First-principles data

ScIn2AlN4 (space group R3m), +2% biaxial strain in the (0001) plane, other dimensions held
functional: GW (G₀W₀@PBEsol)
calculated E_gap: 2.2 eV

ordered Ge0.25Si0.75 (space group Cmcm, orthorhombic)
functional: r²SCAN0
calculated Eg^dir: 1.954 eV

Ir3ScB2 (space group P6/mmm, hexagonal)
functional: DFT (PBEsol)
mean density of states in a window of roughly ±0.4 eV centred on EF: 0.430 states/eV per atom

GaNaGeO4 (space group I-4, tetragonal)
functional: DFT (PBEsol)
atomic volume: 14 Å³/atom

ZrMn2 (space group I4/mmm), on the lattice of VMn2
functional: SCAN
mean density of states in a window of roughly ±0.2 eV centred on EF: 0.816 states/eV per atom
average Fermi velocity: 3.377 10⁵ m/s

Cd2TaAlB8 (space group P6/mmm)
functional: HSE06 hybrid DFT
remark: without LO-TO splitting
highest Γ-point phonon frequency: 944 cm-1

PdIrBa2O6 (space group Fm-3m, cubic)
functional: DFT (PBEsol)
remark: not the ground state; doubtful
aggregate compressional wave velocity VP: 4.879 km/s
transverse acoustic velocity vT in polycrystalline form: 2.328 km/s
Debye temperature (elastic): 328.0 K

SnAuNi (space group I4/mmm, tetragonal), +0.75% [100] uniaxial strain
functional: r²SCAN+rVV10
atomic volume: 17 Å³/atom

Zn3SSe2 (space group P3m1, trigonal)
functional: MACE-MPA-0 (machine-learned potential)
atomic volume: 23 Å³/atom

PdSe (space group P4_2/mmc, tetragonal), at 6 GPa
functional: DFT (PBEsol)
calculated E_gap: 0.0 eV
expt.: PdSe (P42/m) at ambient pressure: band gap = 0.2 eV (thermal gap)

PtCaGe (space group Imm2, orthorhombic), at 4.5 GPa
functional: r²SCAN+SOC
atomic volume: 19 Å³/atom
expt.: PtCaGe (Pnma) at ambient pressure: volume = 19.59 Å³/atom (diffraction)

BiInSr2O6 (space group C2/m, monoclinic)
functional: DD-PBE0+SOC
calculated E_gap: 2.4 eV